Simulation summary

When RbGdF4 (P4/mmm) is calculated with DFT-HSE06, the computed min. direct gap is 8.49 eV.

We ran HSEsol on CuLuBaSe₃ (Cmcm) and found that its computed min. direct gap is 1.99 eV, its density is 6.94 g/cm3 and its energy relative to the most stable decomposition products is -54 meV per atom.

When Si₂I₂Br₃ (P1̄) is calculated with DFT-HSE06, the computed min. direct gap is 3.38 eV.

We ran DFT-HSE06 on AuLiO₂ (Pmna) and found that its computed min. direct gap is 3.22 eV and its density is 8.26 g/cm3.

When BiHgBaK (F4̄3m) is calculated with DFT-HSE06, the computed min. direct gap is 1.32 eV.

We ran r²SCAN+U on NiFeO(AsO4) (C2/c) and found that its computed min. direct gap is 2.12 eV.

Experiment gives ZrO2 (monoclinic, P21/c) a smallest direct gap of 5.3 eV (electron energy loss spectroscopy). We ran DFT-HSE06 on ZrO2 (P-3m1) and found that its computed min. direct gap is 6.14 eV.

We ran DFT-HSE06 on NiMgBr₆ (Pnn2) and found that its computed min. direct gap is 1.29 eV.

When α-FeSO4 (Cmcm) is calculated with r²SCAN+U, the computed min. direct gap is 3.29 eV.

When TaO2 (P42/mnm) is measured, the band gap is 0.3 eV (film, spectroscopic ellipsometry). When TaO₂ (P2₁/c) is calculated with DFT-HSE06, the computed min. direct gap is 1.37 eV.

When ZnSr₃Sb₂O₉ (P3̄m1) is calculated with r²SCANh, the computed min. direct gap is 2.67 eV, the computed E_gap with SO coupling is 2.51 eV, the density is 6.24 g/cm3 and the energy relative to the most stable decomposition products is 17 meV per atom.

When Tl₄CsCl₅ (P4/mmm) is calculated with DFT-HSE06, the computed min. direct gap is 3.25 eV.

When SrSnN2 (I-42d) is calculated with DFT-HSE06, the computed min. direct gap is 2.18 eV.

When AgKSe (P4/nmm) is calculated with DFT-HSE06, the computed min. direct gap is 1.40 eV.

We ran DFT-HSE06 on RbCu2Cl3 (Cmc21) and found that its computed min. direct gap is 2.84 eV and its density is 3.40 g/cm3.

When TlAuThTe3 (Cmcm) is calculated with DFT-HSE06, the computed min. direct gap is 1.54 eV.

We ran DFT-r2SCAN on RaZnTe2 (I-4m2) and found that its computed min. direct gap is 1.52 eV.

We ran DFT-HSE06 on CoVO4 (Pnc2) and found that its computed min. direct gap is 2.52 eV.

We ran r²SCAN+U on NiCrO₅P (C2/c) and found that its computed min. direct gap is 2.52 eV.

We ran DFT-r2SCAN on VAlLiO₃ (C2/m) and found that its computed min. direct gap is 1.85 eV.

Experimentally, MgSO4·H2O (C2/c) has a density of 2.57 g/cm³. We ran HSE06+D3 on MgSO₄·H₂O (C2/c) and found that its computed min. direct gap is 7.84 eV, its density is 2.64 g/cm3 and its energy relative to the most stable decomposition products is -24 meV per atom.

When K4BeAs2 (R-3m) is calculated with DFT-HSE06, the computed min. direct gap is 1.57 eV.

When LaTlTe₂ (Fm3̄m) is calculated with DFT-HSE06, the computed min. direct gap is 1.39 eV.

When BeGeN2 (Pmc21) is measured, the band gap is 4.9 eV (powder, diffuse reflectance). We ran DFT-r2SCAN on BeGeN2 (Pmc21) and found that its computed min. direct gap is 3.91 eV.

When PuNa₂F₆ (P3̄) is calculated with DFT-HSE06, the computed min. direct gap is 4.07 eV and the density is 5.78 g/cm3.

We ran r²SCAN+D4 on kermesite (Sb₂OS₂) and found that its computed min. direct gap is 1.37 eV.

When BeNaN (P4₂/mmc) is calculated with DFT-HSE06, the computed min. direct gap is 2.02 eV.

We ran r²SCAN+D3 on Ga₂CaSe₄ (Cc) and found that its computed min. direct gap is 2.35 eV.

We ran DFT-HSE06 on K2Tl8Se5 (C2) and found that its computed min. direct gap is 0.45 eV.

We ran r²SCAN+rVV10 on Sn₂TlSbO₈ (Imm2) and found that its computed min. direct gap is 0.99 eV.

When Al₃O₄F (P3̄) is calculated with DFT-HSE06, the computed min. direct gap is 8.26 eV.

We ran HSEsol on CaKAs (P4/nmm) and found that its computed min. direct gap is 2.28 eV, its density is 2.62 g/cm3 and its energy relative to the most stable decomposition products is -60 meV per atom.